- trigonal Hg₂CdMgTe₄ [P3m1]: r2SCAN+D3(BJ) (remark: doubtful: it includes the strain energy of another functional's geometry) formation enthalpy -0.48 eV atom⁻¹
- cubic LaTiO3 [Pm-3m]: PBEsol V/N 11.9 Å3/atom; vs experimental value: volume = 12.05 Å³/atom (diffraction)
- C24F16N2 [P21/c]: r2SCAN+D3(BJ) V/N 11.7 Å3/atom
- tetragonal ZnMgS₂ [P4̄m2], +1.5% biaxial (001) strain at constant perpendicular cell length: HSE06 (remark: without LO-TO splitting) highest Γ-point phonon frequency 333 cm-1
- orthorhombic Mn₃NP [Cmcm], moments aligned ferromagnetically: r2SCAN density of states within about 0.4 eV of the Fermi energy 0.572 states/eV per atom, near-E_F spin polarization 12.02 %, maximum local spin moment 2.836 Bohr magnetons
- ZnPbP2 [Aem2]: LMBJ calculated bandgap energy 0.23 eV
- rhombohedral PtSrI₆ [R3̄m]: r2SCAN+D3(BJ) (remark: doubtful) electron band mass 0.16 m0
- rhombohedral Al₃Ga₄PAs₆ [R3m]: PBEsol electron band mass 0.06 m0
- tetragonal IrTi₈ [I4/mmm], 4 GPa: r2SCAN V/N 16.0 Å3/atom
- monoclinic PdCaSe₂O₆ [C2/c]: PBEsol V/N 14.5 Å3/atom
- orthorhombic Co₂PtGeSi₂ [Amm2]: PET-OMat-S (machine-learned potential) lowest Γ-point phonon frequency excluding acoustic modes (imaginary reported as negative) 25.88 cm-1
- cubic AgPd₂Mg [Fm3̄m]: MS1 density of states within about 0.2 eV of the Fermi energy 0.180 states/eV per atom, relative energy E_rel (reference: P4/mmm structure) 16.70 meV per atom
- tetragonal Ca₄SbSe₂Cl [I4/mmm]: PBEsol V/N 26.8 Å3/atom
- merenskyite (palladium ditelluride), under biaxial strain of -1.5% in the (101̄0) plane: r2SCAN+SOC V/N 24.8 Å3/atom; vs experimental value: unstrained PdTe2 (P-3m1): volume = 23.90 Å³/atom (113 K, diffraction)
- C6H12N2O4 [P-1]: LC-ωPBE calculated bandgap energy 10.46 eV
- orthorhombic IrCoRhV [Pmmm], under biaxial strain of -0.8% in the (001) plane: r2SCAN density of states within about 0.2 eV of the Fermi energy 0.528 states/eV per atom, average band velocity magnitude at E_F 4.522 10⁵ m/s, strain-induced change in total energy 2.725 meV per atom, average in-plane stress (σ_xx + σ_yy)/2 (tensile > 0) -4.368 GPa
- triclinic FeAuClBr₃ [P1]: HSE06 calculated bandgap energy 1.95 eV
- monoclinic WZrS₃Se [Pm], uniaxially strained by +1.5% along [001]: r2SCAN+rVV10 density of states within about 0.2 eV of the Fermi energy 0.561 states/eV per atom, strain-induced change in total energy 2.094 meV per atom, uniaxial stress (tension positive) 2.150 GPa
- rhombohedral CdNiF₆ [R3̄]: HSE06 V/N 13.0 Å3/atom
- orthorhombic Mg₃BaO₄ [Cmmm]: rigid-ion Morse (force field) lowest Γ-point phonon frequency excluding acoustic modes (imaginary reported as negative) -158.4 cm-1
- wurtzite zinc telluride [P6₃mc], uniaxially strained by +1% along [112̄0]: HSE06 a-axis lattice constant 4.333 Å, cell parameter along the c axis 7.116 Å, D_calc 5.502 g/cm^3, average nearest-neighbor distance 2.659 Å, shortest Te–X distance (X in the first shell) 2.659 Å, d_max from Te to its first coordination shell 2.666 Å; vs experimental value: unstrained ZnTe (hexagonal high-temperature form, P63mc): a = 4.31, c = 7.09 Å (high-temperature form, above 430 C); unstrained ZnTe (zincblende, F-43m): density = 5.636 g/cm³
- trigonal TcAg₂F₆ [P3̄m1]: WC formation enthalpy -1.54 eV atom⁻¹
- tetragonal CdPt₂Cr [P4/mmm]: TASK density of states within about 0.4 eV of the Fermi energy 0.680 states/eV per atom, maximum local spin moment 3.551 Bohr magnetons
- tetragonal chromium mononitride (CrN) [I4/mmm], uniaxially strained by -3% along [100]: PBEsol+DMFT maximum PM-phase persistent d-shell moment 2.642 Bohr magnetons, largest instantaneous d-shell magnetic moment 2.898 Bohr magnetons
- Pb2FeTaO6 [Pmm2]: HSE06 (remark: not the ground state; doubtful: it includes the strain energy of another functional's geometry) formation enthalpy -1.93 eV atom⁻¹
- Ba3SrPd4Te4 [C2]: optB88-vdW calculated bandgap energy 0.28 eV
- In4Al2P5As [P3m1], -0.8% biaxial strain in the (0001) plane: HSE06 calculated min. direct gap 1.571 eV, hole effective mass (harmonic mean over directions) 0.281 m0, strain-induced change in total energy 1.538 meV per atom, average in-plane stress (σ_xx + σ_yy)/2 (tensile > 0) -1.276 GPa
- chalcopyrite cadmium germanium arsenide: HSE12s calculated bandgap energy 0.56 eV; vs experimental value: band gap = 0.53 eV
- tetragonal Pt₂Co₂Ir [P4/n]: PBEsol (remark: doubtful: two programs disagree under PBEsol) net spin moment 0.76 Bohr magnetons per atom
- monoclinic ZnCu₂SiSSe₃ [Cm]: PET-OMat-S (machine-learned potential) (remark: without LO-TO splitting) highest Γ-point phonon frequency 432 cm-1
- rhombohedral Ga₄CdAs₄Se [R3m], uniaxially strained by +3% along [112̄0]: HSE06 calculated min. direct gap 0.954 eV, strain-induced change in total energy 6.471 meV per atom, uniaxial stress (tension positive) 2.899 GPa
- hexagonal InZr₄SiC₂ [P6̄m2]: WC formation enthalpy -0.83 eV atom⁻¹